DFT results

| Crystal | Symmetry | Case | Theory | Remark | Maximum zone-center phonon frequency (no LO-TO splitting) [cm^-1] | measured |
|---|---|---|---|---|---|---|
| MgGa2Te4 | P-42m | - | PBEsol | without LO-TO splitting | 271 | - |
| chalcopyrite CuGaSe2 | - | +1% biaxial strain parallel to (100) | r2SCAN | without LO-TO splitting | 243 | unstrained CuGaSe2 (I-42d): highest zone-centre phonon = 257 cm⁻¹ (polarised infrared reflectivity) |
| In5AlP4Bi2 | P3m1 | - | r2SCAN | without LO-TO splitting | 414 | - |
| Hg2SnSiAs4 | I-4 | +1% biaxial strain parallel to (001) | SG4 | without LO-TO splitting | 360 | - |
| TiCrSe2 | P-31m | - | PET-OMat-S (machine-learned potential) | doubtful: it relaxed to a cell whose proportions differ from the given one's by over 8%; without LO-TO splitting | 235 | - |
| 15R-ZnS | R3m | - | PBEsol | without LO-TO splitting | 339 | ZnS (F-43m): highest zone-centre phonon = 278 cm⁻¹ (at 16 K, by Raman scattering) |
| Al4NAs2Bi | I-4 | - | LDA | without LO-TO splitting | 555 | - |
| Pb2CdSn3Se6 | C2/m | - | PET-MAD-S 1.6 (machine-learned potential) | without LO-TO splitting | 159 | - |
| Ta2NbRu | P4/mmm | - | rev-vdW-DF2 | without LO-TO splitting | 251 | - |
| η-AuSn4 | Ccce | -1.6% [001] uniaxial strain | MACE-MPA-0 (machine-learned potential) | without LO-TO splitting | 123 | - |
| CsRbGeCl4 | I4mm | - | PBEsol | without LO-TO splitting | 202 | - |
| NaS | P-1 | - | PBEsol | without LO-TO splitting | 446 | NaS (P63/mmc): highest zone-centre phonon = 450 cm⁻¹ (powder, Raman) |
| LiPd2Cu9 | P-3m1 | - | PBEsol | without LO-TO splitting | 414 | - |
| K2BaSrI6 | R3 | -1% biaxial strain parallel to (0001) | PBEsol | without LO-TO splitting | 122 | - |
| Mg2PdAg | P4/mmm | - | r2SCAN | without LO-TO splitting | 286 | - |
| CsLiTeCl6 | P312 | at 2 GPa | r2SCAN | without LO-TO splitting | 328 | - |